When K4Nb6O17 (Pna21) (on the r2SCAN structure) is calculated with r2SCANh, the theoretical least direct gap is 4.13 eV. As measured, it has a band gap of 3.4 eV (layered structure).
We ran r2SCAN+rVV10 on tetragonal MgF$_{2}$ and found that its theoretical least direct gap is 8.06 eV. Experiment gives MgF2 (P42/mnm) a band gap of 12.4 eV (reflectance).
We ran rev-vdW-DF2 on rock-salt EuTe (Fm-3m) and found that its TO phonon at Γ is 119 cm⁻¹. Experiment gives it a zone-centre TO phonon of 102.3 cm⁻¹ (IR measurements).
We ran RPBE on AlCl3 (C2/m) and found that its energy of formation is -1.47 eV per atom. Experimentally, it has a formation enthalpy of -704.3 kJ/mol (298.15 K, evaluated thermochemical table).
When CaZn2P2 (P-3m1) is calculated with PBE, the theoretical least direct gap is 0.99 eV.
We ran r2SCAN+U on T′-phase Nd2CuO4 (remark: with HSE06's ε∞) and found that its highest phonon at Γ with LO-TO splitting is 620 cm⁻¹.
When fluorite-type CoSi$_{2}$ is calculated with revPBE+D3, the longitudinal speed of sound is 7.68 km/s, the transverse speed of sound is 3.84 km/s and the Debye temperature is 553 K. Experimentally, it has a Debye temperature of 510 K.
When weissbergite (TlSbS$_{2}$) (P-1, triclinic) is calculated with r2SCANh, the static permittivity is 69.9. As measured, it has a static permittivity of 11.891 (300 K).
When CrSc$_{3}$O$_{6}$ (R-3, rhombohedral) is calculated with PBEsol, the lattice constant a is 8.729 Å and the lattice constant c is 10.146 Å. In the lab, it shows a = 8.82, c = 10.22 Å.
When β-Cs$_{2}$SO$_{4}$ is calculated with PBEsol, the highest phonon at Γ with LO-TO splitting is 1128 cm⁻¹.
We ran vdW-DF3-opt2 on vacancy-ordered double perovskite Cs$_{2}$TeI$_{6}$ and found that its energy of formation is -0.85 eV per atom.
We ran r2SCANh on B11 AuTi (P4/nmm, tetragonal) and found that its lattice constant a is 3.307 Å and its lattice constant c is 6.113 Å. In the lab, it shows a = 3.33 Å (TiCu type (B11), room-temperature phase).
When half-Heusler CoZrSb is calculated with B3LYP, the theoretical least direct gap is 2.88 eV.
We ran PBEsol on TiOBr (Pmmn, orthorhombic) and found that its volume is 18.2 Å³ per atom. Experimentally, it has a volume of 18.77 Å³/atom (diffraction).
When SnBaS$_{2}$ (P2$_{1}$/c, monoclinic) (lattice parameters and atomic positions from r2SCAN+rVV10) is calculated with DD-r2SCANH with spin-orbit coupling, the theoretical band gap is 2.74 eV. As measured, it has a band gap of 2.4 eV (monoclinic).
When aragonite-type SrCO$_{3}$ is calculated with B3LYP, the elastic constant C33 is 98.6 GPa, the elastic constant C44 is 33.4 GPa and the elastic constant C66 is 24.3 GPa.